DFT results

Formula, Symmetry, Case, expt., Method, Result
Ba2CuAgSb2, P-6m2, "+2% uniaxial strain along [11-20], other dimensions held", -, B3PW91, computed lowest direct bandgap 1.270 eV
AlYO₂S, No. 99, -1.2% equibiaxial strain in (001), -, PBE0, computed lowest direct bandgap 5.451 eV; median photon energy of the optical transitions 10.06 eV
InCuPb₂O₃S, No. 129, -, -, hybrid DFT (HSE06), computed lowest direct bandgap 1.385 eV; median photon energy of the optical transitions 5.803 eV
MgBeO₂, No. 122, -, -, hybrid DFT (HSE06), computed lowest direct bandgap 6.533 eV; polycrystalline shear modulus in the Voigt-Reuss-Hill approximation 76.96 GPa; VRH-averaged elastic modulus E 200.2 GPa; elastic constant C11 270.3 GPa; elastic constant C12 126.8 GPa; elastic constant C13 146.0 GPa
GeH2ClI, Pna21, at 4 GPa, -, HSE06+D3, computed lowest direct bandgap 4.353 eV
beta-PbO, Pbcm, -, "PbO (P4/nmm): smallest direct gap = 2.84 eV (300 K, optical absorption)", DD-RSH-CAM, computed lowest direct bandgap 3.559 eV
C3H5N9, P-1, +3% biaxial strain in the (001) plane, -, HSEsol, computed lowest direct bandgap 4.786 eV; hole eff. mass (directional harmonic avg.) 5.349 m0
CTe₂, No. 136, -, -, DD-RSH-CAM, computed lowest direct bandgap 2.403 eV
InScAl2N4, I-4m2, -, -, M11, computed lowest direct bandgap 8.575 eV
LuLaMgO₄, No. 39, at 6 GPa, -, DFT (r2SCAN), computed lowest direct bandgap 4.419 eV
C26H18Se2, P-1, at 2 GPa, -, HSE06+D3, computed lowest direct bandgap 2.616 eV
Ge₂Sn₂Se₃Te, No. 99, -, -, hybrid DFT (HSE06), computed lowest direct bandgap 0.587 eV
CdHfN2, I41/amd, -, -, DFT (r2SCAN), computed lowest direct bandgap 2.097 eV
BiScSe₃, No. 11, -, -, MGGAC, computed lowest direct bandgap 1.750 eV
hexagonal La₂O₃, -, +2% equibiaxial strain in (112̄0), "La2O3 (C-form, Ia-3): optical gap = 5.6 eV (film, onset of strong absorption, UV absorption edge)", GW (G0W0 from PBE), computed lowest direct bandgap 5.818 eV
Sb4S3Se2Te, P3m1, -1.5% uniaxial strain along [1-100], -, GW (G0W0 from HSE06), computed lowest direct bandgap 0.816 eV
KCs₂HSe₂O₈, No. 12, -, -, evGW0@r²SCAN, computed lowest direct bandgap 7.907 eV
SnNaCl₃, No. 6, -, -, DFT (LDA), computed lowest direct bandgap 3.174 eV
BiLaRb₂S₄, No. 10, at 2 GPa, -, sX-LDA, computed lowest direct bandgap 2.574 eV
CdSnO3, R32, on the lattice of ZnSnO3, unstrained CdSnO3 (Pnma): optical gap = 3.0 eV (at an unstated temperature), HSE06@PBE, computed lowest direct bandgap 2.670 eV
CsTlPdSe2, Imm2, -, -, hybrid DFT (HSE06), computed lowest direct bandgap 1.435 eV
InGeP, No. 156, -, -, hybrid DFT (HSE06), computed lowest direct bandgap 0.715 eV; median photon energy of the optical transitions 4.170 eV
BiLiK₂, No. 63, -, -, B3LYP, computed lowest direct bandgap 1.569 eV
Na3Ag3As2, R-3m, +3.6% uniaxial strain along [1-100], -, hybrid DFT (HSE06), computed lowest direct bandgap 1.068 eV; strain energy per atom 2.170 meV atom⁻¹; tension-positive uniaxial stress 0.839 GPa